{"formula": "Pb2SeTe", "sg": "Pmn2_1", "case": "in the Sn2SeTe lattice", "xc": "GW (G0W0 from HSE06)", "theoretical smallest direct gap [eV]": 0.608, "observed": "unstrained PbSe0.5Te0.5 (alloy, Fm-3m): band gap = 0.3 eV (300 K, optical gap)"}